formula & space group & case & theory & remark & result & experimental value \\
\hline
TlNa$_{5}$F$_{8}$ & #82 & - & r²SCAN+rVV10 & - & formation energy -2.73 eV per atom & - \\
CdPb$_{15}$O$_{16}$ & #8 & - & HSE06+D3 & - & formation energy -1.01 eV per atom & - \\
Sn$_{3}$Bi$_{2}$Te$_{6}$ (0001) surface & #166 & - & r²SCAN+rVV10 & - & ionization energy 4.84 eV & - \\
Y$_{3}$Sr$_{2}$Ba$_{4}$Sb$_{3}$O$_{18}$ (11-4) surface & #1 & - & r²SCAN & - & surface energy 1.33 J/m² & - \\
Zr$_{5}$N$_{2}$ & #15 & interstitial oxygen (O$_{\mathrm{i}}$) & r²SCAN & - & binding energy of one added O atom 5.60 eV; volume that one added O atom takes up -1.3 Å³; change of the cell's net moment with one O atom added 0.00 μB & - \\
ZnSr$_{11}$Ba$_{24}$O$_{36}$ (021) surface & #6 & - & r²SCAN & - & surface energy 0.60 J/m² & - \\
Si$_{2}$ON$_{2}$ & #36 & - & r²SCAN & - & volume 11.9 Å³ per atom & volume 11.82 Å³/atom (diffraction) \\
K$_{2}$Se$_{2}$O$_{7}$ & #15 & - & r²SCAN+rVV10 & - & depth of the self-trapped hole's level 2.49 eV; hole self-trapping energy 0.952 eV & - \\
Ni$_{2}$Y$_{3}$Ge$_{3}$ (010) surface & #63 & non-spin-polarized & r²SCAN & - & surface energy 1.00 J/m² & - \\
ordered V$_{5}$Ge$_{1.5}$Si$_{1.5}$ & #42 & - & r²SCAN & - & shear modulus 123 GPa; Young's modulus 291 GPa & - \\
Th(NO$_{3}$)$_{2}$(OH)$_{2}$·2H$_{2}$O & #15 & - & derived from a search for surface states (r²SCAN) & may differ on a face or cut of like energy & share of the crystal's semilocal gap that the face keeps 97 % & - \\
Sr$_{5}$Si$_{2}$P & #140 & - & r²SCAN+rVV10 & the magnetic order is undecided & magnetic moment 0.12 μB per atom & - \\
Cd$_{7}$Ag$_{5}$La & #44 & - & r²SCAN & - & bulk modulus 74 GPa & - \\
MoCu$_{2}$O$_{4}$ & #2 & - & r²SCAN & - & electronic permittivity by r2SCAN 8.27 & - \\
CdSiN2 & Pmc21 & - & r²SCAN & - & formation energy -0.65 eV per atom & - \\
HfTi2O & Cmmm & (100) surface & r²SCAN & - & work function 4.00 eV & - \\
Ni$_{3}$NaH$_{6}$ & #12 & - & r²SCAN & - & shear modulus 23 GPa; Young's modulus 60 GPa & - \\
Hf$_{2}$ScN$_{3}$ & #186 & - & r²SCAN & - & magnetic moment 0.00 μB per atom & - \\
FeLi$_{2}$I$_{4}$ & #111 & - & r²SCAN & - & largest atomic moment 3.48 μB; magnetisation 0.00 T; lead of parallel spins over the best other order -3 meV per magnetic atom & - \\
Zr$_{2}$HfN$_{4}$ & #63 & - & r²SCAN & - & density 8.15 g/cm³; energy above competing phases 61 meV/atom; cohesive energy 7.05 eV/atom & - \\
BaLaAlO4 & P212121 & (011) surface & r²SCAN & - & surface energy 1.06 J/m² & - \\
VTi$_{8}$Ga$_{7}$F$_{48}$ & #2 & - & r²SCAN+U & - & formation energy -3.32 eV per atom & - \\
ordered NiGe$_{0.75}$Si$_{0.25}$ & #11 & - & r²SCAN & - & theoretical band gap 0.00 eV & - \\
Y6GaTe3S2 & C2/m & (131) surface & r²SCAN+rVV10 & - & surface energy 0.76 J/m² & - \\
Er(OH)Se & P21/m & - & G0W0 with the Bethe-Salpeter equation (from r²SCAN) & estimated for the indirect exciton, with the direct one at 4.21 eV; 4f levels left out & theoretical optical gap by G0W0 and the Bethe-Salpeter equation 3.51 eV & - \\
AsN9 & P21/c & (011) surface & r²SCAN+rVV10 & - & semilocal electron affinity 3.71 eV; semilocal ionisation energy 7.20 eV & - \\
Hf$_{2}$Ge & #140 & - & RPBE & −2.78 eV on another face & adsorption energy of CO by RPBE -1.955 eV & - \\
BiLa$_{3}$S$_{6}$ & #11 & neutral vacancy on the bismuth sublattice (V$_{\mathrm{Bi}}$), μ_Bi at the Bi-rich limit & r²SCAN & - & formation energy 3.22 eV & - \\
Pd$_{2}$MgTb$_{2}$ & #127 & - & r²SCAN & - & formation energy -0.80 eV per atom & - \\
Pt$_{6}$Ca$_{2}$B & #225 & - & r²SCAN & - & magnetic moment 0.00 μB per atom & - \\
Ca2CdP2 & Cmc21 & - & HSE & - & theoretical least direct gap 2.05 eV; theoretical band gap with spin-orbit coupling 2.01 eV & optical gap 1.98 eV (at an unstated temperature, by optical measurements) \\
Sn$_{16}$Zn$_{15}$TcSb$_{16}$P$_{16}$ & #1 & - & r²SCAN+rVV10 & - & formation energy -0.12 eV per atom & - \\